CaFe(NO)(CN)5·4H2O (P-1): calculated and measured properties

Volume
- calculated, r2SCAN+rVV10: 11.52 Å³/atom
- expt.: 12.40 Å³/atom (diffraction)